Calculated properties

Formula & Space group & System & experimental value & Theory & Cell volume per atom [Å³ per atom] \\
\hline
La2NiCuC & P4/mmm & - & - & PBEsol & 19.8 \\
WFe$_{2}$Ni & I4/mmm, No. 139 & - & - & AM05 & 11.5 \\
Cu$_{2}$ZnSnSe$_{2}$Te$_{2}$ & Fmm2, No. 42 & - & - & LDA & 25.2 \\
Cs$_{3}$TeO$_{4}$F & P$\bar{4}$3m, No. 215 & (111) biaxial strain, ε = +1.5% & - & rMS-RPBEl & 30.2 \\
3R-TaS2 & R3m & +1% biaxial strain in the (0001) plane & unstrained TaS2 (Fmm2): volume = 35.06 Å³/atom (diffraction) & r2SCAN+D3(BJ) & 19.8 \\
BaTeBr & Immm, No. 71 & - & - & HSE06 & 40.0 \\
strontium scandate (SrSc$_{2}$O$_{4}$) & P2$_{1}$/m, No. 11 & - & - & r2SCAN & 13.8 \\
calcium trisulfide (CaS$_{3}$) & Aea2, No. 41 & - & - & HSE06 & 22.6 \\
MgZn2Se3 & I-4m2 & - & - & PBEsol & 23.6 \\
zinc-blende indium nitride & - & - & InN (P63mc): volume = 15.39 Å³/atom (diffraction) & vdW-DF3-opt1 & 15.6 \\
CsRbAuF6 & Cm & - & - & HSE06 & 19.1 \\
Li$_{2}$Hg$_{2}$TeSe & C2/m, No. 12 & - & - & PET-MAD-S 1.6 (machine-learned potential) & 26.7 \\